Simulation summary

With PBE, we obtain for bcc Na a compression modulus of 8 GPa. As measured, Na (Im-3m) has a bulk modulus of 6.8 GPa (experimental value quoted from Kittel's table).
With PET-OMat-S (machine-learned potential), we obtain for MoO$_6$Re (space group P4/mmm) a compression modulus of 213 GPa.
Calculations on rocksalt LaN with SevenNet-l3i5 (machine-learned potential) yield a compression modulus of 127 GPa. Experimentally, it has a bulk modulus of 135 GPa (rocksalt (B1), powder, 300 K, high-pressure XRD).
With MACE-MPA-0 (machine-learned potential), we obtain for diamond-cubic Ge a compression modulus of 73 GPa. As measured, it has a bulk modulus of 77.2 GPa (isothermal).
Calculations on ordered Sn$_{0.5}$Ge$_{0.5}$ (space group Pmma) with SevenNet-l3i5 (machine-learned potential) yield a compression modulus of 53 GPa.
Calculations on fcc Ag with RPBE yield a compression modulus of 71 GPa. In experiments on it, the bulk modulus is 100.7 GPa (300 K).
Calculations on CMoSiTi (space group R3m) with PET-MAD-S 1.6 (machine-learned potential) yield a compression modulus of 180 GPa.
With PET-MAD-S 1.6 (machine-learned potential), we obtain for cubic O$_3$PbTi a compression modulus of 176 GPa. Experiment gives O3PbTi (tetragonal perovskite, P4mm) a bulk modulus of 85.7 GPa (X-ray diffraction).
With PBE, we obtain for NaCl-type AsZr a compression modulus of 119 GPa.
With EAM (force field), we obtain for Fe3Pt3Pd2Ni4 (space group Pmm2) a compression modulus of 179 GPa.
With GFN1-xTB (tight binding), we obtain for CoIrNi$_2$Si$_4$ (space group Pm) a compression modulus of 128 GPa.
With PET-OMat-S (machine-learned potential), we obtain for InGa3As3Sb (space group Pmm2) a compression modulus of 51 GPa.
With WC, we obtain for Co (space group Fm$\bar{3}$m) a compression modulus of 239 GPa. Experiment gives it a bulk modulus of 182 GPa (300 K).
Calculations on Co$_3$In$_2$Mn$_3$ (space group P$\bar{4}$m2) with PET-OMat-S (machine-learned potential) yield a compression modulus of 109 GPa.
With r²SCAN, we obtain for rocksalt InN (space group Fm$\bar{3}$m) a compression modulus of 189 GPa. As measured, it has a bulk modulus of 163 GPa (rock-salt, high-pressure phase, zero-pressure value, energy-dispersive XRD).
Calculations on MoSi$_2$Ti (space group Pmmm) with PET-MAD-S 1.6 (machine-learned potential) yield a compression modulus of 151 GPa.
Calculations on LiAgCl2 (space group P4/mmm) with PET-MAD-S 1.6 (machine-learned potential) yield a compression modulus of 42 GPa.
Calculations on OPb (space group P4$_2$/mmc) with PET-OMat-S (machine-learned potential) yield a compression modulus of 55 GPa. As measured, OPb (phase not stated) has a bulk modulus of 23.1 GPa.
With LDA, we obtain for CdPbSe$_2$ (space group R$\bar{3}$m) a compression modulus of 67 GPa.
With MACE-MPA-0 (machine-learned potential), we obtain for Cu$_3$Fe$_5$ (space group I4/mmm) a compression modulus of 157 GPa.
With PET-OMat-S (machine-learned potential), we obtain for HfMoO$_4$ (space group P2$_1$) a compression modulus of 215 GPa.
Calculations on Ba2ZrPbO6 (space group Fm-3m) with MACE-MPA-0 (machine-learned potential) yield a compression modulus of 130 GPa.
Calculations on ordered Sn$_{0.7}$Si$_{0.3}$ (space group Imm2) with PET-OMAD-S (machine-learned potential) yield a compression modulus of 60 GPa.
Calculations on AgAl$_3$Cu (space group P3m1) with PET-OMat-S (machine-learned potential) yield a compression modulus of 88 GPa.
Calculations on Al4SbAs3 (space group P-43m) with PBEsol yield a compression modulus of 67 GPa.
With PET-OMat-S (machine-learned potential), we obtain for AlCuTi (space group I4mm) a compression modulus of 123 GPa.
Calculations on InN$_3$Sc$_2$ (space group P$\bar{3}$m1) with PET-MAD-S 1.6 (machine-learned potential) yield a compression modulus of 194 GPa.
Calculations on ZrTiNbN3 (space group I4mm) with PET-OMat-S (machine-learned potential) yield a compression modulus of 247 GPa.
Calculations on Cd$_3$S$_3$SeZn (space group R3m) with PET-OMAD-S (machine-learned potential) yield a compression modulus of 61 GPa.
With MACE-MPA-0 (machine-learned potential), we obtain for As$_2$Au$_4$Ba (space group R$\bar{3}$m) a compression modulus of 54 GPa.
Calculations on baddeleyite-type HfO$_2$ with PBE yield a compression modulus of 204 GPa. In the lab, it shows a bulk modulus of 195 GPa (X-ray diffraction under pressure).
With PBE+U, we obtain for cuprite-type Ag$_2$O a compression modulus of 70 GPa.